First-principles data

CaMgCu (I4mm); LDA; volume: 20.7 Å³/atom
RbKNaF3 (Imm2); PET-MAD-S 1.6 (machine-learned potential); volume: 18.9 Å³/atom
BeF2 (I-42d); optPBE-vdW; volume: 12.2 Å³/atom; vs measured: BeF2 (P6222): volume 12.43 Å³/atom (diffraction)
TaWMoRu (F-43m); LDA; volume: 15.1 Å³/atom
fergusonite LuNbO4 (C2/c); r2SCAN; volume: 11.9 Å³/atom
BaSr2CaSe4 (Cmmm), +0.75% biaxial strain in the (010) plane; PET-OMAD-S (machine-learned potential); volume: 30.3 Å³/atom
AuScO2 (R-3m); HSE06; volume: 13.8 Å³/atom
Ga4Se3S5 (P1), +1.2% biaxial strain in the (001) plane; r2SCAN; volume: 24.3 Å³/atom
Mg2SSe (P-4m2); PBEsol; volume: 24.3 Å³/atom
WNbTe4 (Amm2); r2SCAN+rVV10; volume: 26.5 Å³/atom
SrIr2O6 (P-31m); SevenNet-0 (machine-learned potential); volume: 14.3 Å³/atom
ZrSe3 (P2_1/m), +1% uniaxial strain along [010]; rVV10; volume: 24.9 Å³/atom; vs measured: unstrained ZrSe3 (P21/m): volume 23.74 Å³/atom (diffraction)
Nb2Ta (C2/m), +0.5% uniaxial strain along [100]; HSE06; volume: 17.9 Å³/atom
HfTaPdSi2 (Cm); HISS; volume: 15.5 Å³/atom
Ti2PdSi2 (Immm); r2SCAN; volume: 14.9 Å³/atom
Sc2Te3 (C2/c); PBEsol; volume: 28.7 Å³/atom; vs measured: Sc2Te3 (Fddd): volume 29.41 Å³/atom (298 K, diffraction)
TaRuAs (F-43m), +1.5% biaxial strain in the (111) plane; PBEsol; volume: 17.5 Å³/atom
CaHfIrAl (F-43m); PBEsol; volume: 17.5 Å³/atom
SnPbC3Si3 (Pm); HSE12s; volume: 15.8 Å³/atom
Au4SnSiBi4 (Pm), -0.75% biaxial strain in the (001) plane; PET-MAD-S 1.6 (machine-learned potential); volume: 25.6 Å³/atom
Mg3BN3 (P4/mmm), -1.2% uniaxial strain along [001]; PBEsol; volume: 10.6 Å³/atom; vs measured: unstrained Mg3BN3 (P63/mmc): volume 12.46 Å³/atom (diffraction)
In4PAs2Sb (P-4m2); PBEsol; volume: 29.0 Å³/atom
InGa4PBi4 (R3m); WC; volume: 31.1 Å³/atom
BaPdGe3 (I4mm), at 2 GPa; r2SCAN; volume: 21.3 Å³/atom
TiTaNbAl9 (Fmm2); HSE06; volume: 15.7 Å³/atom
MnTe (Cmc2_1); PBEsol; volume: 29.0 Å³/atom; vs measured: MnTe (P63/mmc): volume 24.89 Å³/atom (diffraction)
Mg3HgSSe3 (Amm2); LDA; volume: 25.2 Å³/atom
Ga2TaAsO8 (Cmmm); r2SCAN+D3(BJ); volume: 10.1 Å³/atom
Ti3In (I4/mmm), +2% uniaxial strain along [001]; PBEsol; volume: 17.6 Å³/atom
Ta5Pd (P4/mmm); r2SCAN; volume: 17.5 Å³/atom
MgAl2Se4 (P-42m); LDA; volume: 24.0 Å³/atom
Hf3TiRh4Sb4 (P-43m); rSCAN; volume: 20.1 Å³/atom